When Ba2Mn2CoF10 (space group C2/m) is calculated with r²SCAN, the magnetic moment is 0.0 Bohr magnetons per atom. When MgCu3O4 (space group P-43m, no. 215) is calculated with PBE, the magnetic moment is 0.3 Bohr magnetons per atom. When MnCo7 (space group P4/mmm, no. 123) (+2.4% biaxial strain in the (001) plane) is calculated with PBEsol, the magnetic moment is 1.4 Bohr magnetons per atom. We ran r²SCAN on NaAgCrF6 (space group P321, no. 150) and found that its magnetic moment is 0.2 Bohr magnetons per atom. We ran WC on cerium hexaboride (CeB6) (space group Pm-3m, no. 221) and found that its magnetic moment is 0.1 Bohr magnetons per atom. When Li2MnRhF7 (space group Ima2, no. 46) is calculated with PBE+U, the magnetic moment is 0.0 Bohr magnetons per atom. When CoNiCu2 (space group Pmm2) (+1.5% uniaxial strain along [001], other dimensions held) is calculated with PBEsol, the magnetic moment is 0.5 Bohr magnetons per atom. When NiCo2AgAl2 (space group P-4m2, no. 115) (on the lattice of NiCo2CuAl2) is calculated with LDA, the magnetic moment is 0.5 Bohr magnetons per atom. When La5Os3FeO16 (space group P-1, no. 2) is calculated with r²SCAN, the magnetic moment is 0.0 Bohr magnetons per atom. When MnFeNi6 (space group P4/mmm) (+2.4% biaxial strain in the (110) plane) is calculated with PBEsol, the magnetic moment is 1.2 Bohr magnetons per atom. We ran r²SCAN+rVV10 on GdRu2Ge2 (space group I4/mmm) (-1% biaxial strain in the (001) plane) and found that its magnetic moment is 1.4 Bohr magnetons per atom. As measured, unstrained GdRu2Ge2 (I4/mmm) has a saturation moment per atom of 1.4 μB (in a saturating field, 2 K, vibrating-sample magnetometry). When La2NiP2Se (space group P-6m2, no. 187) is calculated with LDA, the magnetic moment is 0.3 Bohr magnetons per atom. When bcc elemental iron is calculated with PBEsol, the magnetic moment is 2.2 Bohr magnetons per atom. Experiment gives Fe (Im-3m) a saturation moment per atom of 2.2 μB (bcc). When Rb2KNi2F7 (space group I4/mmm, no. 139) is calculated with r²SCAN, the magnetic moment is 0.0 Bohr magnetons per atom. We ran PBE on a 2D sheet of HfVSe2Te2 (-1% uniaxial strain along a shortest lattice vector) and found that its magnetic moment is 0.2 Bohr magnetons per atom. When CoPtNi4Cu2 (space group P3m1) (at 5 GPa) is calculated with PBE, the magnetic moment is 0.5 Bohr magnetons per atom. When A-site-ordered spinel CuGaCr4S8 is calculated with PBE, the magnetic moment is 0.8 Bohr magnetons per atom. We ran PBE on MnHgSSe (space group P3m1, no. 156) and found that its magnetic moment is 1.2 Bohr magnetons per atom. When alpha-manganous sulfate (spins ferromagnetic) is calculated with HSEsol, the magnetic moment is 0.8 Bohr magnetons per atom. When Ti4Co5Ni (space group P4/mmm, no. 123) (+1% biaxial strain in the (110) plane) is calculated with PBE, the magnetic moment is 0.2 Bohr magnetons per atom. We ran PBEsol on Mn3AuZn2 (space group Cmmm, no. 65) (+0.8% uniaxial strain along [001]) and found that its magnetic moment is 1.6 Bohr magnetons per atom. We ran LDA on Ti2AgCu3Al2 (space group Pm, no. 6) (-4.5% biaxial strain in the (010) plane, other dimensions held) and found that its magnetic moment is 0.0 Bohr magnetons per atom. We ran LDA on SbVS4 (space group P-6m2, no. 187) (spins ferromagnetic) and found that its magnetic moment is 0.1 Bohr magnetons per atom. We ran PBE+U on CaEuAl8 (space group Cmmm, no. 65) and found that its magnetic moment is 0.7 Bohr magnetons per atom. When thiospinel iron thiochromite (at 8 GPa) is calculated with PBE, the magnetic moment is 0.3 Bohr magnetons per atom. As measured, FeCr2S4 (spinel, Fd-3m) at ambient pressure has a saturation moment per atom of 0.214 μB. When YScMn2O6 (space group P-3m1, no. 164) is calculated with PBEsol (remark: not the ground state), the magnetic moment is 0.8 Bohr magnetons per atom. When Fe2PtCo9 (space group P4/mmm) is calculated with WC, the magnetic moment is 1.6 Bohr magnetons per atom. When FeIr2NbO8 (space group Imm2, no. 44) is calculated with LAK, the magnetic moment is 0.0 Bohr magnetons per atom. When CoAlCu2 (space group P4mm, no. 99) is calculated with vdW-DF-C09, the magnetic moment is 0.0 Bohr magnetons per atom. When double perovskite Ca2MnReO6 is calculated with r²SCAN, the magnetic moment is 0.4 Bohr magnetons per atom. When Sr2TiMnO6 (space group P4/mmm, no. 123) (-0.8% biaxial strain in the (001) plane) is calculated with PBEsol (remark: not the ground state), the magnetic moment is 0.3 Bohr magnetons per atom. We ran PBE+U on Rb2Ni2V4O13 (space group C2/m, no. 12) and found that its magnetic moment is 0.2 Bohr magnetons per atom.